Computed values

Lu2InBiO6 (R3); HSE; calculated lowest direct bandgap 3.692 eV; directionally averaged hole effective mass (harmonic mean) 2.539 mₑ
Ba2LaRuO6 (P-1), +0.5% biaxial strain in the (100) plane; vdW-DF-C09 (remark: not the ground state); calculated bandgap 0.0 eV
MoO3 (P6_3), +2.4% (10-10) biaxial strain; GGA-PBEsol; mean atomic volume 13 Å^3/atom [measured: unstrained MoO3 (Pnma): volume 12.69 Å³/atom (diffraction)]
CsRbSn2O3 (R-3m), -2.4% (10-10) biaxial strain; LDA; calculated bandgap 0.6 eV
LuAlO3 (R-3c), same cell size and shape as LaAlO3; HSE; calculated bandgap 6.1 eV
Be6ZnS2Se5 (R3m); r2SCAN+SOC; calculated bandgap 2.1 eV
TiTa2 (I4/mmm); PET-MAD-S 1.6 (machine-learned potential); E_form 0.0 eV per atom
Ca2Co3Au (R-3m); LDA; mean atomic volume 15 Å^3/atom
antifluorite Na2S (Fm-3m); DD-RSH-CAM; calculated lowest direct bandgap 4.594 eV
Ca6SnO8 (Fm-3m), under 3 GPa pressure; LDA; calculated bandgap 3.4 eV
LiSr2AgO4 (P4/mmm), uniaxial [001] strain of +1.5%; MACE-MPA-0+D3(BJ) (machine-learned potential) (remark: without LO-TO splitting); maximum zone-center phonon frequency (no LO-TO splitting) 551 cm-1
HfTeSe (C2/m), -0.75% (100) biaxial strain; HSE06+D3(BJ) (remark: doubtful); calculated lowest direct bandgap 0.527 eV
Sc3NiCu2 (Cmmm), -1.5% (001) biaxial strain; r2SCAN+rVV10; mean atomic volume 16 Å^3/atom
CdSnZn2Te4 (I-4), +0.75% uniaxial strain along [001]; HSE; mean atomic volume 34 Å^3/atom
NaZn2AlS4 (I-42m); r²SCAN; calculated bandgap 3.0 eV
KCuInGaTe4 (I-4); r²SCAN; mean atomic volume 34 Å^3/atom